Computed values

Q: What does LDA+U give for Ta2O5 (ditantalum pentoxide) (P-1) (constrained to the V2O5 lattice)?
A: The theoretical bandgap energy is 3.08 eV.
In experiments on unstrained Ta2O5 (phase not stated), the band gap is 3.9 eV.

Q: What does WC give for W3MoO12 (I4mm)?
A: The theoretical bandgap energy is 0.34 eV.

Task: estimate the DD-r2SCANH result for Na2H4InO4Cl (P4/nmm).
Answer: theoretical bandgap energy 7.37 eV

Task: estimate the PBEsol+D3(BJ) result for SnS2 (Fd-3m) (at 1 GPa).
Answer: theoretical bandgap energy 0.78 eV
Experimentally, SnS2 (P-3m1) at ambient pressure has a band gap of 2.31 eV.

Task: estimate the DFT (PBEsol) result for CuCd2InSe4 (I-42m).
Answer: theoretical bandgap energy 0.00 eV
Experiment gives CuCd2InSe4 (alloy, F-43m) a band gap of 1.05 eV.

Q: What does r2SCAN meta-GGA give for SnAuSb (P3m1)?
A: The theoretical bandgap energy is 0.00 eV.

Q: What does GW (G0W0 from r2SCAN) give for K4CuAgSbBi (Cm) (under uniaxial strain of +1% in the [001] direction)?
A: The theoretical bandgap energy is 1.74 eV.

Q: What does HSE12s give for MnFe (Cmmm) (+1.2% biaxial strain in the (010) plane)?
A: The theoretical bandgap energy is 0.00 eV.

Q: What does AM05 give for HgLiRbTe2 (I-4m2) (constrained to the CsLiHgTe2 lattice)?
A: The theoretical bandgap energy is 0.89 eV.

Q: What does MS-PBEl give for Zr3Co2Cu3 (P-62m) (-2.25% uniaxial strain along [0001])?
A: The theoretical bandgap energy is 0.00 eV.

Task: estimate the PBE0 result for ordered Al2SiSe0.5S0.5 (P1).
Answer: theoretical bandgap energy 1.45 eV

Q: What does DFT-LDA give for In3Pd2 (P-3m1) (biaxial ε_∥ = -1.2%, (0001) plane)?
A: The theoretical bandgap energy is 0.00 eV.

Task: estimate the DFT (PBEsol) result for MnCdTe2 (Cm) (biaxial ε_∥ = -2%, (001) plane).
Answer: theoretical bandgap energy 0.81 eV
In the lab, unstrained MnCdTe2 (alloy, F-43m) shows a band gap of 2.1 eV (293 K, optical absorption edge).

Q: What does PBE0 give for cubic dilithium sulfide?
A: The theoretical bandgap energy is 5.05 eV.

Q: What does HSE06 hybrid DFT give for Pb2Ru2LaSr (P4mm)?
A: The theoretical bandgap energy is 0.00 eV.

Q: What does HSE06 hybrid DFT give for Cs2CdZnF6 (P4/mmm) (P4/mmm order with 67% unlike pairs)?
A: The theoretical bandgap energy is 5.56 eV.

Task: estimate the r2SCAN0+SOC result for ordered GaO3Br0.5Cl0.5 (R3m).
Answer: theoretical bandgap energy 5.12 eV

Q: What does revPBE0 give for Ag2BaSiO3Se (Cmm2) ((100) in-plane biaxial strain of +2%, no out-of-plane cell relaxation)?
A: The theoretical bandgap energy is 1.97 eV.

Task: estimate the HSE06 hybrid DFT result for GaAlTeSSe (Pc) (sheared by +2.25% between the [100] and [010] axes).
Answer: theoretical bandgap energy 2.75 eV

Task: estimate the HSE06 hybrid DFT result for ordered WPtS1.5Se2.5 (Pm).
Answer: theoretical bandgap energy 0.00 eV

Q: What does DFT (PBEsol) give for TlAuPd2 (P42/mmc) (pressurized to 2 GPa)?
A: The theoretical bandgap energy is 0.00 eV.

Q: What does DFT (PBEsol) give for CsKMoOF5 (Imm2) (+1% biaxial strain in the (010) plane)?
A: The theoretical bandgap energy is 1.06 eV.

Q: What does M06-2X give for Sn2GeS6 (R-3)?
A: The theoretical bandgap energy is 4.69 eV.

Q: What does vdW-DF-cx give for Mg2Cd5STe6 (Cm)?
A: The theoretical bandgap energy is 0.97 eV.